First-principles data

InAl₃P₃Sb (P3m1)
functional: r²SCAN
atomic volume: 24 Å³/atom

PtPd₂ (P3̄m1)
functional: r²SCAN+SOC
atomic volume: 15 Å³/atom

TaNi₅ (P6̄2m), -4.5% uniaxial strain along [0001]
functional: HSE06
atomic volume: 11 Å³/atom

WSnO₄ (Pnna), +1.5% biaxial strain in the (100) plane
functional: r²SCAN+SOC
atomic volume: 14 Å³/atom
expt.: unstrained WSnO4 (Pnna): volume = 13.65 Å³/atom (diffraction)

PdNi₂InSb (P3m1)
functional: mBEEF
atomic volume: 16 Å³/atom

Ga₂Te₅ (I4/m)
functional: r²SCAN
atomic volume: 33 Å³/atom

AlN (P4₂/mnm)
functional: MEAM (force field)
remark: doubtful: it relaxed to a cell whose proportions differ from the given one's by over 8%
atomic volume: 11 Å³/atom
expt.: AlN (P63mc): volume = 10.43 Å³/atom (diffraction)

In₄P₃Sb (Amm2), +1.5% biaxial strain in the (100) plane
functional: GFN1-xTB (tight binding)
atomic volume: 29 Å³/atom

TiNbMoGa (Cmm2)
functional: r²SCAN
atomic volume: 16 Å³/atom

Ti₅Cu (P4/mmm)
functional: PBEsol
atomic volume: 16 Å³/atom

Cd₄SSe₂Te (R3m)
functional: r²SCAN
atomic volume: 24 Å³/atom

AgRhS₂ (R3̄m)
functional: HSE06
atomic volume: 19 Å³/atom

Na₃AuS₂ (R3̄c)
functional: WC
atomic volume: 23 Å³/atom
expt.: volume = 23.31 Å³/atom (diffraction)

Zr₂TiCo₆Sn₃ (Immm)
functional: r²SCAN
atomic volume: 15 Å³/atom

Ir₃Li (P4/mmm)
functional: SevenNet-l3i5 (machine-learned potential)
atomic volume: 14 Å³/atom
expt.: Ir3Li (Imm2): volume = 13.57 Å³/atom (diffraction)

CsZnSbBr4Cl2 (C2)
functional: SCAN+rVV10
atomic volume: 35 Å³/atom

Na₂SICl₃Br₂ (Fmm2)
functional: PBEsol
atomic volume: 29 Å³/atom

InGaBP₃ (P6₃mc), -3% biaxial strain in the (0001) plane
functional: GAM
atomic volume: 18 Å³/atom

CuNb₂Sb₃ (P4̄m2)
functional: r²SCAN
atomic volume: 20 Å³/atom

EuOH (R-3m), -1.5% biaxial strain in the (0001) plane
functional: PBEsol
atomic volume: 13 Å³/atom

Ca2WSe5 (C2)
functional: PBEsol
atomic volume: 29 Å³/atom

Mg2CuAlSe4 (I-42m), -1.5% biaxial strain in the (100) plane
functional: r²SCAN+D4+SOC
atomic volume: 23 Å³/atom

ZrPtZnIn (Imm2)
functional: HSEsol
atomic volume: 17 Å³/atom

HfSeH₂ (I4mm)
functional: PBEsol
atomic volume: 12 Å³/atom

Al₄NAs₃ (Amm2), +1% biaxial strain in the (001) plane
functional: SevenNet-l3i5 (machine-learned potential)
atomic volume: 20 Å³/atom

Ga2PSb (R3m), -1.2% uniaxial strain along [0001]
functional: BEEF-vdW
atomic volume: 25 Å³/atom

Ga₃AlAsP₃ (Pmm2)
functional: PBEsol
atomic volume: 21 Å³/atom

AgCs₂GaF₆ (P3̄m1)
functional: PET-MAD-S 1.6 (machine-learned potential)
atomic volume: 20 Å³/atom

hexagonal LiO, +1% biaxial strain in the (11-20) plane
functional: PET-OMat-S+D3(BJ) (machine-learned potential)
atomic volume: 8 Å³/atom
expt.: unstrained LiO (P63/mmc): volume = 8.47 Å³/atom (diffraction)

YSbO₄ (I4₁/a)
functional: r²SCAN+D3(BJ)
atomic volume: 12 Å³/atom

Sc₂HfTe₄ (Cmmm), +1% biaxial strain in the (001) plane
functional: r²SCAN
atomic volume: 29 Å³/atom

GaAlN₂ (R3m), +1% biaxial strain in the (0001) plane
functional: r²SCAN
atomic volume: 11 Å³/atom